Simulation summary

Task: estimate the HSE06 result for Fe6CN2 (P-31m) (at 15 GPa).
Answer: theoretical band-gap energy 0.00 eV

Q: What does WC give for BaIrGa2 (Cmcm, orthorhombic)?
A: The theoretical band-gap energy is 0.00 eV.

Task: estimate the PBEsol0 result for LuAlCl6 (C2).
Answer: theoretical band-gap energy 6.83 eV

Task: estimate the TASK result for Fe2P2O7 (C2/m) (remark: doubtful: this method may have relaxed the cell to another structure than the given one).
Answer: theoretical band-gap energy 0.69 eV

Task: estimate the PBEsol result for niobium arsenide (I41md, tetragonal).
Answer: theoretical band-gap energy 0.00 eV
In experiments on NbAs (I41md), the band gap is 0 eV (a metal, no gap).

Task: estimate the r2SCAN result for Mn5Fe2Ni7 (P4/mmm, tetragonal) (biaxial ε_∥ = +1.2%, (001) plane).
Answer: theoretical band-gap energy 0.00 eV

Q: What does HSE06 give for Hf2TaV3C4 (P-3m1, trigonal) (lattice fixed to that of Ti2TaV3C4)?
A: The theoretical band-gap energy is 0.00 eV.

Q: What does HSE06@PBE give for LiBGeO4 (I-4, tetragonal) (biaxial ε_∥ = +0.5%, (110) plane)?
A: The theoretical band-gap energy is 6.64 eV.

Q: What does r2SCAN give for BaLaMn2S5 (P4/mmm)?
A: The theoretical band-gap energy is 0.00 eV.

Task: estimate the WC result for InGaAl6Sb8 (Cm, monoclinic).
Answer: theoretical band-gap energy 0.56 eV

Task: estimate the HISS result for GdPdSn (P-62m, hexagonal).
Answer: theoretical band-gap energy 0.00 eV

Q: What does vdW-DF give for RbZnAuTe2 (Cmme, orthorhombic)?
A: The theoretical band-gap energy is 1.62 eV.